Computed values

Crystal	Symmetry	Case	Functional	Remark	Result	experiment
coesite (SiO₂)	-	+2% biaxial strain in the (100) plane	GGA-PBEsol	-	atomic volume 12.0 Å³ per atom	unstrained SiO2 (C2/c): volume 11.38 Å³/atom (diffraction)
Zr2BAs	Cmcm	-	HSE	-	enthalpy of formation -0.91 eV per atom	-
AgAl3	P63/mmc	on the lattice of RuAl3	SCAN	-	calculated Eg 0.00 eV	-
Nb3Si5C8	P3m1	at 9 GPa	r²SCAN	-	D(E) averaged from about 0.4 eV below to about 0.4 eV above EF 0.328 states/eV per atom	-
TiTe₃	P4/mmm, No. 123	-	DFT-LDA	doubtful	average vF 3.830 10⁵ m/s	-
CsK₃S₂	Ibam, No. 72	-	r²SCAN	-	enthalpy of formation -1.24 eV per atom	-
SrCuMg₂F₈	Cmmm, No. 65	-	MACE-MPA-0 (machine-learned potential)	-	lowest q = 0 optical phonon frequency ν_opt (minus sign if imaginary) 62.32 cm^-1	-
2H-AlP	-	-2.25% biaxial strain in the (0001) plane, other dimensions held	GGA-PBEsol	-	directionally averaged hole effective mass (harmonic mean) 0.443 m_0; strain energy 14.43 meV per atom; direction-averaged in-plane stress σip (positive for tension) -5.240 GPa	-